{"compound": "FeTlI3", "space_group": "Pnma", "method": "r²SCAN+U+rVV10", "mean atomic volume [Å^3/atom]": 33.7, "experimental value": "volume = 33.77 Å³/atom (diffraction)"}